formula & symmetry & case & method & remark & result \\
\hline
As8 Au1 O32 Sr3 Zr4 & No. 1 & - & DFT-PBEsol & - & G-modulus 25 GPa; Young's modulus 64 GPa \\
tetragonal GdNbO$_4$ (001) & - & - & DFT (r2SCAN) & - & depth of the conduction band minimum below the vacuum level in semilocal DFT 3.23 eV; VBM depth below vacuum (semi-local functional) 7.64 eV \\
CuGeAsTe & R3m & - & HSE06+D3 & - & V/N 23 Å³ per atom \\
F4 La2 S1 & No. 166 & - & PBEsol ΔSCF, scaled to measurement & - & estimated E$_{abs}$ (Ce³⁺, lowest 4f→5d) 4.65 eV \\
Hf1 Mg4 N12 Ta7 & No. 162 & neutral N vacancy, N-rich conditions & DFT (r2SCAN) & - & defect formation enthalpy ΔH$_f$ 3.6 eV \\
C1 Cr2 Mo1 (131) & No. 63 & spin polarisation off & DFT (r2SCAN) & - & workfunction 4.4 eV \\
Pb6SiO8 & P63mc & - & hybrid DFT (HSE06) & - & calculated minimum direct band gap 3.36 eV; calculated E$_{gap}$ with SO coupling 3.23 eV \\
Mo1 Rb2 S4 & No. 62 & - & hybrid DFT (HSE06) & - & calculated minimum direct band gap 2.36 eV; calculated E$_{gap}$ with SO coupling 2.36 eV \\
In2 Te1 & No. 164 & - & DFT (r2SCAN) & - & G-modulus 16 GPa; Young's modulus 40 GPa \\
Cu2 Mn1 Se4 & No. 74 & - & DFT (r2SCAN) & - & D$_{calc}$ 5.98 g cm⁻³; formation energy ΔE$_{cp}$ relative to the most competing phases 50 meV atom⁻¹; cohesive energy of the solid 3.38 eV/atom; electronic density of states at the Fermi level N(E$_F$) 0.48 per eV per atom \\
Ru2 Si1 W1 (102) & No. 123 & slab: large & learned potential, on a structure that it relaxed and DFT didn't & - & E$_{ads}$ of CO (MLIP energy and geometry, no DFT relaxation) -1.837 eV \\
Cd1 S1 Te2 Zn2 & No. 36 & start: r²SCAN & GW (G0W0@r2SCAN) & - & calculated band-gap energy 2.5 eV \\
Au1 Ge1 I5 & No. 15 & - & r2SCAN+rVV10 & - & magnetization M 0.0 Bohr magnetons per atom \\
Pd3 Rb2 S4 & No. 70 & - & r2SCAN+rVV10 & - & ΔE$_f$ -0.9 eV/atom \\
Ac1 O3 Tm1 & No. 62 & neutral O vacancy & DFT (r2SCAN) & 4f moments left out & total magnetic moment change ΔM upon vacancy formation 0.00 μB \\
Na2 O9 Sn4 & No. 165 & - & DFT (r2SCAN) & - & V/N 12 Å³ per atom \\
Na2 Se3 Sn1 & No. 14 & - & r2SCAN+rVV10 & - & ΔE$_f$ -0.9 eV/atom \\
Nb1 O4 Tl1 & No. 13 & - & hybrid DFT (HSE06) & - & calculated minimum direct band gap 3.68 eV \\
Ag8 Ge4 Hg3 Ru1 S8 Te8 & No. 5 & - & r2SCAN+rVV10 & - & K$_0$ 46 GPa \\
CdSnP$_2$ chalcopyrite (001) & - & - & the study of adsorption in HSE06+D4 (starting from r2SCAN+rVV10's structures) & - & HSE06-D4 adsorption energy of CO -0.31 eV \\
MnP-type PdGe (011) & - & - & RPA, on RPBE's structures & - & RPA adsorption energy of H -0.15 eV \\
O1 Si64 & No. 166 & - & DFT (r2SCAN) & - & calculated band-gap energy 0.8 eV \\
Cs1 Nd1 Te3 Zn1 & No. 63 & - & hybrid DFT (HSE06) & 4f levels left out & calculated band-gap energy 2.1 eV \\
Ga1 Zn1 (061) & No. 63 & - & DFT (r2SCAN) & - & specific surface energy 0.6 J m⁻² \\
Ir2 V1 & No. 123 & - & DFT (r2SCAN) & - & K$_0$ 323 GPa \\
Y3Pt4Ge6 & P21/m & - & DFT (r2SCAN) & - & G-modulus 41 GPa; Young's modulus 111 GPa \\
Ge1 V5 & No. 165 & - & DFT (r2SCAN) & - & mean specific surface energy of the Wulff polyhedron 2.54 J m⁻²; Wulff area fraction of the main facet family 38 %; flatness of the Wulff construction 1; crystal elongation from the Wulff construction 1.1; particle sphericity from the Wulff construction 0.96; energy of formation for a particle 5 nanometres in size -0.015 eV/atom \\
Au2 In1 Mg7 & No. 139 & - & DFT (r2SCAN) & - & ΔE$_f$ -0.3 eV/atom \\
WCr11Si24 & F222 & - & DFT (r2SCAN) & - & K$_0$ 217 GPa \\
La2MgIn3 & Fmmm & - & r2SCAN+rVV10 & - & ΔE$_f$ -0.6 eV/atom \\
kusachiite (Bi$_2$CuO$_4$) & - & (112) slab & r2SCAN+U & - & specific surface energy 0.6 J m⁻² \\
ordered Mg$_{0.6}$Hg$_{0.4}$Se & No. 44 & - & r2SCAN+rVV10 & - & D$_{calc}$ 5.32 g cm⁻³; formation energy ΔE$_{cp}$ relative to the most competing phases 35 meV atom⁻¹; cohesive energy of the solid 2.99 eV/atom \\